formula & space group & case & method & remark & average volume per atom [Å³ per atom] & experiment \\
\hline
rhombohedral HgMnSe₂ & No. 160 & - & r2SCAN+rVV10 & not the ground state & 27 & - \\
orthorhombic MgPb₄Se₄S & No. 71 & - & PET-MAD-S 1.6 (machine-learned potential) & - & 27 & - \\
NaCl-type cadmium sulfide & - & +1% equibiaxial strain in (110) & HISS & - & 20 & unstrained CdS (F-43m): volume 24.81 Å³/atom (diffraction) \\
monoclinic La₃Bi₆SbAs₂ & No. 12 & +0.5% equibiaxial strain in (010) & DFT-HSE06 & - & 29 & - \\
rhombohedral perovskite potassium niobate & - & +1% equibiaxial strain in (112̄0) & r2SCAN+D3(BJ) & - & 13 & unstrained KNbO3 (P4mm): volume 12.98 Å³/atom (diffraction) \\
triclinic Zn₂Hg₂SeS₃ & No. 1 & - & r2SCAN+rVV10 & - & 22 & - \\
TiSi2-type RuAl₂ & - & +0.5% equibiaxial strain in (100) & r2SCAN+SOC & - & 14 & - \\
tetragonal AgCuCdSiSe₄ & No. 82 & - & DFT-r2SCAN & - & 24 & - \\
tetragonal RbLiH₂Cl₄ & No. 97 & - & rSCAN & - & 22 & - \\
monoclinic Cd₃HgSTe₃ & No. 6 & - & DFT (LDA) & - & 31 & - \\
trigonal Pb₂SnSe₂Te & No. 164 & +3% equibiaxial strain in (101̄0) & rev-vdW-DF2 & - & 33 & - \\
cubic BeZn₃Te₄ & No. 215 & - & r2SCAN0 & - & 27 & - \\
tetragonal Fr₂WOCl₅ & No. 107 & - & DFT-PBEsol & - & 30 & - \\
tetragonal germanium carbide & No. 136 & - & PET-OMAD-S (machine-learned potential) & - & 12 & - \\
C2H3AgClN & P21/m & at 1.5 GPa & HSE06+D3(BJ) & - & 12 & - \\
orthorhombic sodium nitrate & No. 59 & - & MACE-MPA-0 (machine-learned potential) & - & 13 & NaNO3 (R-3c): volume 12.69 Å³/atom (diffraction) \\
tetragonal AuNiSn & No. 129 & - & DFT-PBEsol & - & 17 & - \\
LiNbOsGe & F-43m & - & DFT-PBEsol & - & 14 & - \\
Be3Zn3Se5Te & P3m1 & - & DFT-HSE06 & - & 21 & - \\
Hg2Zn3S5 & R3m & - & DFT-r2SCAN & - & 22 & - \\
monoclinic K₃NaSiCN₄ & No. 8 & - & PET-OMat-S (machine-learned potential) & - & 20 & - \\
cubic potassium fluoride & No. 225 & - & PET-MAD-S 1.6 (machine-learned potential) & - & 19 & volume 19.11 Å³/atom (diffraction) \\
cubic Rb₂SeCl₆ & No. 225 & - & PET-MAD-S 1.6 (machine-learned potential) & - & 28 & volume 27.59 Å³/atom (diffraction) \\
BAs & Fm-3m & - & DFT-r2SCAN & - & 12 & BAs (F-43m): volume 13.63 Å³/atom (diffraction) \\
trigonal In₃NSb₂ & No. 156 & - & PET-OMat-S (machine-learned potential) & - & 29 & - \\
tetragonal iron dioxide & No. 102 & uniaxial [100] strain of +1.6% & DFT-r2SCAN & - & 9 & unstrained FeO2 (P1): volume 14.21 Å³/atom (diffraction) \\
hexagonal Nb₄B₂SnGe & No. 187 & - & DFT (LDA) & - & 15 & - \\
orthorhombic CdAlInO₄ & No. 74 & - & DFT (LDA) & - & 12 & - \\
BaSnO3 & R-3c & - & DFT-PBEsol & - & 14 & BaSnO3 (Pm-3m): volume 13.87 Å³/atom (diffraction) \\
orthorhombic AgCuAu₂ & No. 25 & - & BEEF-vdW & - & 17 & - \\
tetragonal Sc₂O & No. 141 & - & MACE-MPA-0 (machine-learned potential) & - & 16 & - \\
BeZn4S3Te2 & R3m & +1% biaxial strain in the (10-10) plane & r2SCAN+D3(BJ)-ATM & - & 22 & - \\